Simulation summary

## Sr2MnWO6 (Fm-3m)
r2SCAN meta-GGA results
largest spin moment on one atom: 3.700 μB
measured: Sr2MnWO6 (P21/c): ordered moment = 4.54 μB (for Mn, 2.4 K, neutron powder diffraction)

## HfN (P63/mmc)
DFT (PBE) results
density of states within about 0.4 eV of the Fermi level: 0.264 states/eV per atom

## LiSc (P4/nmm), 2 + 2 superlattice
r2SCAN meta-GGA results
volume: 23.2 Å³ per atom

## CsCl-type muriate of potash
HSE06 hybrid DFT results
theoretical band gap: 6.17 eV
measured: KCl (rocksalt, Fm-3m): band gap = 8.4 eV

## HfTiCN (P3m1), 1 + 1 superlattice
SCAN results
remark: doubtful: it includes the strain energy of another functional's geometry
energy of formation: -1.31 eV per atom

## InGaTe2, two-dimensional crystal
PBEsol+D3(BJ) results
remark: doubtful
electron affinity: 3.74 eV

## Hf3CN (R32)
DFT-LDA results
density of states within about 0.4 eV of the Fermi level: 0.557 states/eV per atom

## zirconium(IV) chloride (ZrCl4) (P2/c)
GLLB-SC results
mean electron mass: 2.84 electron masses

## Hg2Zn2TeSSe2 (P3m1), 3 + 3 superlattice
DFT (PBEsol) results
energy of formation: -0.35 eV per atom

## palladium dichloride (PdCl2) (R-3m)
vdW-DF-cx results
remark: doubtful
density of states within about 0.4 eV of the Fermi level: 1.463 states/eV per atom

## VNbN2 (P-6m2)
SCAN results
density of states within about 0.4 eV of the Fermi level: 0.144 states/eV per atom

## CoNiSi2Ge2 (P4mm), 1 + 1 superlattice
DFT (PBEsol) results
energy of formation: -0.38 eV per atom